Calculated properties

We ran r2SCAN+rVV10 on a (20-21) slab of SrIn2As2 (No. 194) and found that its E_surf is 0.8 J/m^2.

We ran DFT-HSE06 on Be3P2 (No. 113) and found that its calculated band gap Eg is 0.4 eV.

When HfTi3N4 (Pm-3m) is calculated with DFT-r2SCAN, the ρ(300 K) is 21 uOhm cm.

We ran r2SCAN+U on Pb2MoO4 (No. 7) and found that its cell volume per atom is 17 Å3/atom.

When TbB3O6 (C2) is calculated with DFT-r2SCAN, the cell volume per atom is 12 Å3/atom. Experimentally, TbB3O6 (C2/c) has a volume of 9.72 Å³/atom (293 K, diffraction).

When Li2SrCaCu2Si2S8 (No. 1) is calculated with DFT-r2SCAN, the ΔHf is -1.3 eV per atom.

When Ni2Be3Si (No. 156) is calculated with DFT-r2SCAN, the ΔHf is -0.3 eV per atom.

When CaAl2 (No. 191) is calculated with r2SCAN+rVV10, the cell volume per atom is 22 Å3/atom. When CaAl2 (Fd-3m) is measured, the volume is 21.49 Å³/atom (diffraction).

When Zn11SiSb9As (P1) is calculated with DFT-r2SCAN, the modulus of rigidity (G) is 37 GPa and the Young's modulus E is 91 GPa.

When Cu5Al9TiS20 (C2/m) is calculated with DFT-r2SCAN, the net spin moment is 0.0 μ_B/atom.

When CoB (No. 216) is calculated with r2SCAN+rVV10, the theoretical density is 5.67 g/cc, the decomposition energy (negative if stable) is 948 meV atom⁻¹ and the E_coh is 5.00 eV per atom. In the lab, CoB (Pnma) shows a density of 7.25 g/cm³ (291 K).

We ran r2SCANh on pre-perovskite PbTiO3 (I4/m) and found that its static dielectric constant κ is 48. When PbTiO3 (phase not stated) is measured, the static permittivity is 200 (approximate, ceramic with PbTiO3 main phase).